formula	symmetry	case	method	remark	result	measured
AgCu4Sr	#216	-	PET-MAD-S 1.6 (machine-learned potential)	-	lowest optical-branch frequency at the BZ center (negative for an imaginary mode) 83.47 cm^-1	-
CdSSeZn	#160	-1.5% [0001] uniaxial strain	HLE17	-	calculated E_gap 1.63 eV	Cd0.5Zn0.5S0.5Se0.5 (wurtzite, P63mc): band gap 2.43 eV (film, 300 K, optical transmission)
PbSi3	#115	-	MS-PBEl	-	calculated E_gap 0.00 eV	-
LaMgY	#107	+1.12% shear deformation between [110] and [001]	PET-MAD-S 1.6 (machine-learned potential)	-	lowest optical-branch frequency at the BZ center (negative for an imaginary mode) 46.10 cm^-1	-
NiAs-type STi	-	-3.6% [1-100] uniaxial strain	HSE06	-	volume 14.2 Å³/atom	unstrained STi (P63/mmc): volume 15.18 Å³/atom (diffraction)
Al4As4InSb	#160	-0.5% (11-20) biaxial strain	r2SCAN	without LO-TO splitting	highest Γ-point phonon frequency 383 cm^-1	-
cubic diamond (C)	-	-1.2% (110) biaxial strain	AIREBO (force field)	-	E_strained − E_unstrained 7.190 meV atom⁻¹; mean in-plane normal stress in the tension-positive convention -17.59 GPa	-
Ga4N5Sc	#119	-	SCAN	-	electron effective mass m* 0.22 mₑ	-